DFT results

Compound  Symmetry  Case  Theory  Remark  Result  measured
Na<sub>2</sub>Se<sub>4</sub>SiZn  No. 82  external pressure of 4 GPa  CAM-B3LYP  -  computed minimum direct band gap 5.937 eV  -
In7GaP2As6  Pmm2  -  B3LYP  -  computed minimum direct band gap 0.846 eV  -
Be<sub>3</sub>Mg<sub>2</sub>SSe<sub>4</sub>  No. 160  -  r2SCAN  -  computed minimum direct band gap 3.357 eV  -
HfO<sub>3</sub>Zn  No. 148  -  r2SCANh  -  computed minimum direct band gap 5.893 eV  -
BiGeScTe<sub>4</sub>  -  2D sheet, +1% equibiaxial in-plane strain  LDA  -  computed minimum direct band gap 0.848 eV  -
Rb<sub>2</sub>Se<sub>5</sub>Si<sub>2</sub>  No. 15  -3.6% (001) biaxial strain  evGW0@r2SCAN  -  computed minimum direct band gap 4.354 eV  -
AsO<sub>6</sub>PSc<sub>2</sub>  No. 160  -  HSE06  -  computed minimum direct band gap 5.009 eV  -
Cd3HgS4  Amm2  +1.5% biaxial strain in the (010) plane, other dimensions held  v2-sregTM  -  computed minimum direct band gap 0.894 eV  -
Ge<sub>6</sub>Se<sub>5</sub>Te  No. 12  -  AM05  doubtful: the gap is so narrow that the bands may be crossed or inverted  computed minimum direct band gap 0.021 eV  -
Mg3TeSe2  Immm  +2% biaxial strain in the (010) plane, other dimensions held  RS-DDH  -  computed minimum direct band gap 1.530 eV  -
Ca3P2O8  Cmce  -  HSE06  -  computed minimum direct band gap 5.894 eV  -
BaAgP  P63/mmc  -  optPBE-vdW  -  computed minimum direct band gap 0.319 eV  -
ordered Mg<sub>0.2</sub>Hg<sub>0.8</sub>S  No. 156  -  ωB97X  -  computed minimum direct band gap 5.160 eV  -
O<sub>5</sub>V<sub>2</sub>  No. 2  -  M06  -  computed minimum direct band gap 4.470 eV  O5V2 (Pmmn): smallest direct gap 2.3 eV (powder, diffuse reflectance)
C<sub>4</sub>H<sub>6</sub>N<sub>2</sub>Te<sub>2</sub>Ge  No. 59  external pressure of 1 GPa  LDA  -  computed minimum direct band gap 2.312 eV  -
N<sub>9</sub>P  No. 148  -  HSE06+D3  -  computed minimum direct band gap 4.369 eV; hole eff. mass (directional harmonic avg.) 4.290 m0  -
K6ZnCdH10  I-42m  +1% biaxial strain in the (001) plane  HSE06@PBE  -  computed minimum direct band gap 4.712 eV  -
cristobalite-type GeO<sub>2</sub>  No. 92  -0.8% strain applied along the [110] axis  B3PW91  -  computed minimum direct band gap 5.575 eV  unstrained GeO2 (rutile, P42/mnm): optical gap 5.35 eV (direct-allowed transition)
C<sub>9</sub>H<sub>5</sub>N  No. 2  -1.5% (001) biaxial strain  r2SCAN+D3(BJ)  -  computed minimum direct band gap 3.129 eV  -
Ga<sub>2</sub>In<sub>2</sub>S<sub>5</sub>Se  No. 5  -  HSE06  doubtful: the cell isn't fully relaxed  computed minimum direct band gap 1.071 eV; hole eff. mass (directional harmonic avg.) 0.690 m0  -
CuS<sub>2</sub>Sb  No. 62  external pressure of 3 GPa  M08-HX  -  computed minimum direct band gap 4.454 eV; median photon energy hν for optical transitions 7.187 eV  CuS2Sb (orthorhombic chalcostibite, Pnma) at ambient pressure: smallest direct gap 1.41 eV (powder, UV-VIS-NIR diffuse reflectance)
Pb<sub>2</sub>S<sub>5</sub>Zn<sub>3</sub>  No. 160  external pressure of 3 GPa  r2SCAN0  -  computed minimum direct band gap 2.427 eV  -
SnZrO3  P4mm  -  PBEsol  -  computed minimum direct band gap 2.013 eV  -
BGa<sub>5</sub>InP<sub>7</sub>  No. 160  in the unit cell of InGa<sub>5</sub>BAs<sub>7</sub>  GW (G0W0@HSE06)  -  computed minimum direct band gap 0.878 eV  -